L21 Rh2CuSn, (2 2 1) slab; DFT-r2SCAN; surface energy: 1.9 J/m2
Cr3 N1 Rh1 (Pm-3m), (1 1 0) slab; DFT-r2SCAN; surface energy: 2.3 J/m2
LaGa2Al2 (I4/mmm), (103) surface; DFT-r2SCAN; surface energy: 0.8 J/m2
C3 Hf2 Ta2 (R-3m), (10-17) slab; DFT-r2SCAN (remark: on (10−17), next to Ta); barrier to splitting adsorbed H2 in r2SCAN: 0.03 eV; transition-state energy for splitting H2 in r2SCAN: -0.21 eV; energy of H2's fragments side by side in r2SCAN: -2.69 eV
Ag6 Pt5 (C2/m); DFT-r2SCAN; formation energy: 0.0 eV/atom
Cd1 Pt6 Zn3 (P21/m); DFT-r2SCAN; density: 16.42 g/cm³; energy above competing phases: 8 meV/atom; cohesive energy: 4.43 eV/atom; states at Fermi level: 0.39 per eV per atom
BaTi4O9 (Pmmn); DFT-r2SCAN; free energy of adsorbed OH: 2.32 eV; overpotential of oxygen evolution: 1.09 V; free energy of the step from OH to O: 2.30 eV; distance from 1.6 eV of the free energy of the step from OH to O: 0.70 eV
NaPO3 (P-1); DFT-r2SCAN; magnetic moment: 0.0 μB/atom
Hg1 Te4 Zn3 (Pmn21); DD-RSH-CAM with spin-orbit coupling; computed excess of the least direct gap over the band gap by DD-RSH-CAM: 0.00 eV
Zn3NiSn4P16O48 (P1); DFT-r2SCAN (remark: the magnetic order is undecided); magnetic moment: 0.0 μB/atom
Mg3 Se2 Te1 (Cc); r²SCAN+rVV10; volume: 28 Å³/atom
Ba4SnRu3O12 (R-3m), (10-11) surface; DFT-r2SCAN; adsorption energy of H on an anion: -0.88 eV
Ag2 Mg3 (I4/mmm); r²SCAN+rVV10; bulk modulus: 63 GPa
In1 N1 Sr2 (Cmcm), V_N^{0} center, in the nitrogen-rich limit; DFT-r2SCAN; formation energy: 1.0 eV
GaMoO4 (C2/m); r²SCAN+U+rVV10; density: 6.16 g/cm³; energy above competing phases: 18 meV/atom
TlSbP2S6 (P21); DFT-HSE06; computed band gap: 2.6 eV [measured: band gap 2.34 eV (powder, diffuse reflectance)]
VBe15Si16As32 (I-4); r²SCANh; computed band gap: 0.8 eV
1T-SnSeS; r²SCAN+rVV10; magnetic moment: 0.0 μB/atom
La3GaO6 (Cmc21), (110) surface; HSE06, as a correction to r²SCAN; electron affinity by HSE06: 0.23 eV; ionisation energy by HSE06 at the most stable face: 5.74 eV
Ga1 Ir1 La2 (Amm2); DFT-r2SCAN; bulk modulus: 68 GPa
F6 Mn1 Si1 (R-3); r²SCAN+U; density: 3.43 g/cm³; energy above competing phases: -54 meV/atom
B26 N27 Pd1 (P1); r²SCAN+rVV10; shear modulus: 90 GPa; Young's modulus: 221 GPa
Ni15 O48 Rh1 Sr16 (Cm); r²SCAN+U; density: 5.40 g/cm³; energy above competing phases: 7 meV/atom
Hf5 Te1 (C2/m), (1 0 0) slab; DFT-r2SCAN; surface energy: 1.4 J/m2
Si2 Zr1 (Cmcm), temperature: 1600; PET-MAD, by classical dynamics; mean linear thermal expansion from 300 K to 1600 K in dynamics under a universal potential: 12.1 10⁻⁶/K
Al3 Co2 La3 (Cmcm); DFT-r2SCAN; density: 5.81 g/cm³; energy above competing phases: 118 meV/atom; cohesive energy: 4.28 eV/atom; states at Fermi level: 0.55 per eV per atom
Co3 Ga8 Pt2 (Cmmm); DFT-PBEsol; formation energy: -0.4 eV/atom
Ge1 In4 S4 (Pa-3), O_Ge center; r²SCAN, against HSE06's band edges; defect's acceptor level, above the valence-band top: 1.94 eV; defect's deepest level, from the nearer band edge: 0.99 eV; peak of the defect's emission: 0.84 eV; defect's classical barrier to capture: 0.96 eV
beta-NaVO3 (Pnma); DFT-r2SCAN; formation energy: -2.5 eV/atom [measured: NaVO3 (C2/c): formation enthalpy -274.04 kcal/mol (298 K)]
Ag1 O8 Tm1 W2 (P2/c); an optimally tuned hybrid (PBE-based) (remark: 4f levels left out); computed excess of the least direct gap over the band gap, by the optimally tuned hybrid: 0.23 eV; tuned share of exact exchange at short range: 40.4 %; spread of the Wannier function that it's tuned on: 0.82 Å²
double perovskite Ba2YNbO6; DFT-r2SCAN; elongation of the equilibrium shape: 1; flatness of the equilibrium shape: 1; share of the equilibrium shape on its main form of face: 47 %; mean surface energy of the equilibrium shape: 1.20 J/m²; formation energy of a 5 nm particle: -3.248 eV per atom; sphericity of the equilibrium shape: 0.93
N5 Nb4 (I4/m), dilute Nd impurity; DFT-r2SCAN; heat of solution of Nd on Nb's site: -0.91 eV; heat of solution of Nd on Nb's site at saturation: 2.92 eV; change of volume by one atom of Nd on Nb's site: 12.3 Å³; binding energy of Nd on Nb's site with a vacancy: 0.81 eV